tetragonal NiRhV2 [#123] by r²SCAN => formation energy from the elements -0.24 eV per atom
orthorhombic lanthanum(III) oxide [#62] by HSE06 => density 6.863 g/cc, average nearest-neighbor distance 2.402 Å, length of lattice vector a 6.287 Å, unit cell dimension b 3.588 Å, c-axis lattice parameter 13.98 Å, mean first-shell distance ⟨R⟩ for the La site 2.569 Å [lab value: La2O3 (hexagonal, P-3m1): density = 6.48 g/cm³ (X-ray cell dimensions)]
DyCsSe2 [R-3m] by MACE-MPA-0 (machine-learned potential) (remark: without LO-TO splitting) => maximum zone-center phonon frequency (no LO-TO splitting) 174 cm⁻¹
CoCu2 [P-3m1] by BLYP+SOC => electronic density of states near the Fermi level (within about 0.2 eV) 0.738 states/eV per atom, largest single-site spin moment (m_max) 1.490 μB, maximum absolute m_orb over all atomic sites 0.068 μB
tetragonal tin(II) oxide [#87], -2.4% (100) biaxial strain by r2SCAN+rVV10 => volume per atom 20.7 Å3/atom [lab value: unstrained SnO (P4/nmm): volume = 17.48 Å³/atom (diffraction)]
Li10SiP2Se12 [P42mc] by r2SCAN+D3(BJ) => directionally averaged hole effective mass (harmonic mean) 2.273 m₀
tetragonal Ru4TiW3 [#139] by HSE06 => bulk modulus B_0 305 GPa
fcc argon [#225] by rVV10 (remark: doubtful) => directionally averaged hole effective mass (harmonic mean) 2.250 m₀
BaZnO2 [P4/nmm] by LDA => volume per atom 14.4 Å3/atom [lab value: BaZnO2 (P3121): volume = 17.00 Å³/atom (diffraction)]
CaCoAuSi2 [I-4m2] by PBEsol (remark: without LO-TO splitting) => maximum zone-center phonon frequency (no LO-TO splitting) 411 cm⁻¹
orthorhombic AgCa4N2Sn [#38], uniaxial [001] strain of +1.2% by PET-OMAD-S (machine-learned potential) => energy difference ΔE with respect to the unstrained lattice 0.618 meV/atom, longitudinal stress in uniaxial tension (+) or compression (−) 0.753 GPa
Cr3PtAu4 [P2/m], +1.2% uniaxial strain along [100] by PBEsol => length of lattice vector a 5.661 Å, unit cell dimension b 3.898 Å, c-axis lattice parameter 5.632 Å, density 15.22 g/cc, average nearest-neighbor distance 2.770 Å, shortest center-to-vertex distance in the Pt coordination polyhedron 2.797 Å
Ti5NbFe6 [Immm] by SevenNet-l3i5 (machine-learned potential) => arithmetic mean of the Voigt and Reuss shear moduli 49.40 GPa, modulus of elasticity (Hill average) 136.3 GPa, Voigt-Reuss-Hill Poisson ratio ν_VRH 0.380, speed of sound (longitudinal, polycrystalline) 6.024 km/s, transverse wave speed c_T in a polycrystalline solid 2.652 km/s, elastic Debye temperature θ_D 377.7 K
trigonal PdRu [#164] by HSEsol => electronic density of states near the Fermi level (within about 0.2 eV) 0.918 states/eV per atom
tetragonal CdCuSe4Zn2 [#121] by PET-OMat-S (machine-learned potential) (remark: without LO-TO splitting) => maximum zone-center phonon frequency (no LO-TO splitting) 205 cm⁻¹
tetragonal PSc5Se4 [#87] by SevenNet-l3i5 (machine-learned potential) => volume per atom 20.2 Å3/atom